MACE-MPA-0 (machine-learned potential) run on cubic SnO₂ in Pa-3 finished: volume = 11.4 Å³ per atom; vs expt.: SnO2 (P42/mnm): volume = 11.91 Å³/atom (diffraction)
SevenNet-l3i5 (machine-learned potential) run on Hf₂Mo in C2/m (remark: doubtful: it relaxed to a cell whose proportions differ from the given one's by over 8%) finished: volume = 20.0 Å³ per atom
r2SCAN run on Cs₂LiRhF₆ in P-3m1, uniaxial ε_[11-20] = +2%, ε_⊥ = 0 finished: calculated lowest direct bandgap = 2.811 eV
WC run on Tl₂CdSiS₄ in I-42m, using the Tl₂CdGeS₄ cell parameters finished: directionally averaged hole effective mass (harmonic mean) = 0.812 m_e
AM05 run on Ba₄MnCuSi₆ in Fmm2 (remark: not the ground state) finished: DOS within ~0.4 eV of E_F = 0.554 states/eV per atom, spin polarization P close to the Fermi level = -25.09 %, largest single-site spin moment (m_max) = 3.667 Bohr magnetons
vdW-DF-cx run on LaAu₅ in F-43m finished: E_f = -0.51 eV per atom
r2SCAN+rVV10 run on Re₂MoTe₆ in C2/m finished: distance from molybdenum to the closest atom in its first coordination shell = 2.753 Å, largest Mo–ligand distance in the first coordination shell = 3.462 Å
HSE06+D3 run on XeF₄ in I4/m finished: calculated lowest direct bandgap = 5.379 eV
SCAN run on TlSe-type In₀.₅Ga₀.₅Se in I4/mcm, initial space group P4/ncc (remark: doubtful: it includes the strain energy of another functional's geometry) finished: structural energy difference relative to the I4/mcm form = -45.84 meV per atom
PET-OMAD-S (machine-learned potential) run on NaInGa₄Se₈ in P-42m finished: E_f = -0.61 eV per atom
r2SCAN run on Nb₄Ru₃PtSi₈ in I-42m finished: E_f = -0.43 eV per atom
HSE06 run on GeSSe in P6₃mc finished: conduction-band effective mass = 0.28 m_e